First-principles data

FeAsO4 (C2), on the lattice of FePO4 by HSE => net magnetization 0.00 μB/atom
WV3O8 (P2/m), +3.6% shear strain between [010] and [001] by SCAN => net magnetization 0.35 μB/atom
antiperovskite Ba3SnO (Pm-3m), +2.4% biaxial strain in the (110) plane by MACE-MPA-0 (machine-learned potential) => strain energy 8.961 meV per atom, mean in-plane stress σ_∥ (positive = tensile) 1.728 GPa
Ta2P (Pnma) by AM05 (remark: doubtful: it includes the strain energy of another functional's geometry) => ΔE_f -0.76 eV per atom
CdB2O4 (Cccm) by GGA-PBEsol => bulk modulus B 130 GPa
Bi3GaS3Te3 (Pm), +2.4% biaxial strain in the (001) plane by rev-vdW-DF2 => strong optical absorption onset E_onset at 10 μm⁻¹ 1.315 eV, reflectance at 589 nm 53.91 %, optical constant n at 589 nm 5.127, k at 589 nm 2.637, optical constant n at 193 nm 1.136, k at 193 nm 1.348
KLaI4 (P4/mmm) by GGA-PBEsol => mean atomic volume 41.4 A^3/atom
C4H6N4O4 (R-3), at 4 GPa by HSE06+D3(BJ) => mean atomic volume 8.0 A^3/atom; vs experimental value: C4H6N4O4 (R-3) at ambient pressure: volume 9.41 Å³/atom (293 K, diffraction)
Ti2Mn2Rh2AlGe (P-4m2) by HSE => density of states within about 0.2 eV of the Fermi energy 0.269 states/eV per atom, spin polarization near the Fermi level -97.56 %, highest spin moment of any atom 0.965 μB
Ni3Pt2Ga (Cmmm), on the lattice of Ni3Cu2Ga by r²SCAN => mean nearest-neighbour distance 2.439 Å, average nearest-neighbor distance at the 12-coordinate Pt site 2.526 Å
Ni2SiO4 (nickel orthosilicate) (Fd-3m), -1.5% uniaxial strain along [111] by mBJ => hole effective mass (harmonic mean over directions) 1.596 m₀, highest spin moment of any atom 1.780 μB; vs experimental value: Ni2SiO4 (Pnma): ordered moment 2.08 μB (for Ni, the larger of two sites' moments, at 2 K, by neutron diffraction, on a powder)
CaRhO6Br (P312), -1.2% biaxial strain in the (0001) plane by CHGNet 0.3.0 (machine-learned potential) => mean atomic volume 13.1 A^3/atom
MnS2 (P-3m1) by rev-vdW-DF2 => net magnetization 0.94 μB/atom
K2TaAlO6 (I4/mmm) by HSE => density of states within about 0.4 eV of the Fermi energy 0.478 states/eV per atom
FePt2 (I41/amd), no spin by r²SCAN => mean atomic volume 13.6 A^3/atom
GeSi13 (Cm), at 1.5 GPa by r²SCAN => hole effective mass (harmonic mean over directions) 0.215 m₀
Pt6GaSn (Fm-3m), at 3 GPa by r²SCAN => density of states within about 0.2 eV of the Fermi energy 0.476 states/eV per atom
Ba2ZnSO6 (R-3m) by HSE => theoretical minimum direct energy gap 3.589 eV
AuTlTe2 (I-42d) by GGA-PBEsol => ΔE_f -0.05 eV per atom
Ag3Ni2F7 (I4/mmm), at 16 GPa by r²SCAN => a-axis lattice constant 3.781 Å, c-axis length 19.09 Å, density 6.988 g/cm³, mean nearest-neighbour distance 2.010 Å, average nearest-neighbor distance at the 6-coordinate Ni site 1.906 Å
InGeSb (Cm), on the lattice of InSnSb by GGA-PBEsol => theoretical energy gap 0.00 eV
CaAgZnSi2 (C2) by HSE => theoretical energy gap 0.00 eV
Ba2CrNbO6 (Fm-3m), +1.6% uniaxial strain along [111], other dimensions held by r2SCAN+rVV10 (remark: not the ground state) => theoretical energy gap 1.70 eV
NaAg6Sn2 (P4/mmm) by GGA-PBEsol => ΔE_f 0.00 eV per atom